Simulation summary

A neutral B interstitial in Ir7Si (space group Fm-3m) (32-atom cell) was studied in HSEsol, where its density of states N(E) averaged over approximately EF ± 0.4 eV equals 0.496 states/eV per atom.
Within DFT-PBEsol, a neutral Ti vacancy in TiGeO4 (space group Pmc21) (24-atom cell, from the pure elements) (remark: doubtful) is found to have a formation energy of 13.24 eV.
VMo (space group Pm-3m, cubic) was studied in PET-OMat-S (machine-learned potential), where its volume per atom equals 14.5 A^3/atom.
Within DFT-r2SCAN, a (0 1 0)-oriented Ag3Cd2BiO6 surface (space group C2/m, monoclinic) (slab thickness = 5.1 Å) is found to have an average distance from each atom to its closest neighbor of 2.092 Å, a slab thickness d between the centres of the outermost atoms of 3.163 Å and a closest atom–atom distance of 2.014 Å.
Al5PAsSb3 (space group Imm2, orthorhombic) was studied in DFT-r2SCAN, where its harmonic average of the effective mass of holes over crystal directions equals 0.249 m₀.
Hf6Ta4Ga5Ge (space group C2, monoclinic) (middle pair) was studied in r²SCAN+D3(BJ)-ATM+SOC, where its density of states N(E) averaged over approximately EF ± 0.4 eV equals 0.423 states/eV per atom.
In the lab, PdSi (Pnma) shows a volume of 14.51 Å³/atom (diffraction). PdSi (palladium monosilicide) (space group P4/nmm, tetragonal) was studied in DFT-r2SCAN, where its volume per atom equals 14.2 A^3/atom.
The (110) surface of HfFe2Ge (space group Fm-3m) (4.2 Å film) was studied in DFT-PBEsol (remark: doubtful), where its total magnetic moment per atom equals 0.38 μB/atom.